orthorhombic benzene (C6H6), +2.25% biaxial strain in the (010) plane; r2SCAN+D3(BJ); cell volume per atom: 9 Å³ per atom; vs measured: unstrained C6H6 (Pbca): volume 10.30 Å³/atom (150 K, diffraction)
TaO2 (tantalum(IV) oxide) (#141); SevenNet-0 (machine-learned potential); cell volume per atom: 12 Å³ per atom; vs measured: TaO2 (I41/a): volume 11.31 Å³/atom (diffraction)
WVSTe3 (#156), no spin; r2SCAN+rVV10; cell volume per atom: 24 Å³ per atom
RuCuAl (#74), +0.5% uniaxial strain along [001]; PET-OMat-S (machine-learned potential); cell volume per atom: 13 Å³ per atom
InAlPSb (#156); PBE0-1/3; cell volume per atom: 27 Å³ per atom
Sc4Sb2SiP (#164); MACE-MPA-0 (machine-learned potential); cell volume per atom: 22 Å³ per atom
β-stannous selenide, at 2 GPa; rVV10; cell volume per atom: 27 Å³ per atom; vs measured: SnSe (Fm-3m) at ambient pressure: volume 27.27 Å³/atom (diffraction)
TaOsAgO6 (#149), -1% biaxial strain in the (0001) plane; PET-OMat-S (machine-learned potential); cell volume per atom: 13 Å³ per atom
Mn2Co4AlSn (#166); DFT-HSE06 (remark: doubtful); cell volume per atom: 14 Å³ per atom
CaC2 (calcium dicarbide) (#139); optB88-vdW; cell volume per atom: 16 Å³ per atom; vs measured: CaC2 (P-1): volume 16.32 Å³/atom (diffraction)
B6NP4As (#156), at 2.5 GPa; PET-MAD-S 1.6 (machine-learned potential); cell volume per atom: 11 Å³ per atom
ScHgIn2 (#123); DFT-r2SCAN; cell volume per atom: 22 Å³ per atom
Mg2Co2Sn (#127); DFT-HSE06 (remark: doubtful: it relaxed to a cell whose proportions differ from the given one's by over 8%); cell volume per atom: 18 Å³ per atom
ordered Ta0.75Nb0.25Mo (#123); mBEEF; cell volume per atom: 16 Å³ per atom
MgCdHg2Se4 (#156), P3m1 order with 30% unlike pairs; DFT-PBEsol; cell volume per atom: 28 Å³ per atom
stibnite diantimony trisulfide (#62), -1.5% uniaxial strain along [001]; r2SCAN+D3(BJ); cell volume per atom: 24 Å³ per atom; vs measured: unstrained Sb2S3 (Pnma): volume 24.22 Å³/atom (128 K, diffraction)
HgGa6Al (#123), at 10 GPa; PET-OMat-S (machine-learned potential); cell volume per atom: 17 Å³ per atom
ZrV2CrC4 (R3m); DFT-r2SCAN; cell volume per atom: 10 Å³ per atom
TiScBr6 (R-3); DFT-r2SCAN; cell volume per atom: 28 Å³ per atom
Ga2S3 (I41md); DFT-PBEsol; cell volume per atom: 24 Å³ per atom; vs measured: Ga2S3 (Cc): volume 21.34 Å³/atom (294 K, diffraction)
Ti4ZrSiN2 (#187); PET-OMat-S (machine-learned potential); cell volume per atom: 14 Å³ per atom
Cs2Lu2Bi2S (#139), +0.8% uniaxial strain along [100]; DFT-r2SCAN; cell volume per atom: 38 Å³ per atom
rhombohedral lanthanum oxide fluoride (#166); PET-OMat-S+D3(BJ) (machine-learned potential); cell volume per atom: 16 Å³ per atom; vs measured: volume 15.96 Å³/atom (diffraction)
PNbO4 (#15); LAK; cell volume per atom: 15 Å³ per atom